First-principles data

Q: What does r²SCAN+rVV10 give for the (001) face of orthorhombic Hf3AlN [Cmcm]?
A: The γ_surf is 2.3 J m-2.

Q: What does r²SCANh give for triclinic Ba15FeP48 [P1]?
A: The ρ_calc is 3.72 g/cm³ and the decomposition energy (negative if stable) is 49 meV/atom.

Q: What does HSE06 give for tetragonal CdZn15Ge16P32 [I-4]?
A: The calculated energy band gap is 1.9 eV.

Task: estimate the HSE06 result for natrotantite (Na2Ta4O11).
Answer: calculated energy band gap 5.0 eV
As measured, it has a band gap of 4.1 eV (powder, UV-vis diffuse reflectance).

Task: estimate the r²SCAN+rVV10 result for tetragonal MgIn2SnAs4 [I-42m].
Answer: calculated energy band gap 0.6 eV

Q: What does r²SCAN give for monoclinic Mn5Fe2 [C2/m]?
A: The V/N is 13 Å3/atom.

Q: What does r²SCAN give for the (201) face of monoclinic niobium(III) oxide [C2/c]?
A: The electron work function is 4.5 eV.

Task: estimate the BEEF-vdW, on RPBE's structures result for the (0001) surface of Nb4SiC2 [P63/mmc] (slab: large).
Answer: H adsorption energy (BEEF-vdW) -1.00 eV